Computed values

At the DFT-PBEsol level, a (010)-oriented surface of monoclinic Ba2CaTaO6 [No. 12] (thickness t = 8.9 Å) shows a mean distance to the nearest neighbour of 2.137 Å, a distance between the film's outermost nuclei of 8.281 Å and a shortest distance between two atoms of 1.885 Å. According to DFT-PBEsol, neutral interstitial La (La_i) in monoclinic Na2LaYSe4 [No. 10] (32-site supercell, all Δμ = 0 relative to the elemental phases) has a defect formation energy of 0.2 eV. At the DFT-r2SCAN level, Hg at the Cu position (Hg_Cu) (site 2 of 3) in triclinic Ag3Cu3P2S8 [No. 1] (on 1 of 6 sublattice sites) shows a substitution energy of 1.7 eV. According to r2SCAN+D3(BJ)-ATM, AgGaTe2 [I-42d] has a calculated widest gap near the Fermi level of 0.792 eV and a calculated gap between filled and empty levels of 0.792 eV. As measured, it has a band gap of 1.32 eV. According to DFT-PBEsol, a (001)-oriented surface of orthorhombic YZr5Zn6 [No. 71] (thickness t = 14.1 Å) has a work function of 4.2 eV. According to HSE06+SOC, Se substituting for I in NaICl2 [P63/mmc] (1 in 8) has a calculated gap between filled and empty levels of 1.294 eV, a net spin moment of the cell of 1.004 μB, a largest spin moment on one atom of 0.534 μB and a largest orbital moment on one atom, in size of 0.479 μB. According to r2SCAN+rVV10, the (010) surface of La2NiAu2 [C2/m] (6.0 Å film) has a density of states within about 0.2 eV of the Fermi level of 0.757 states/eV per atom. At the rev-vdW-DF2 level, rhombohedral Sb2S2Te [No. 166] shows a mean electron mass of 0.14 m_e.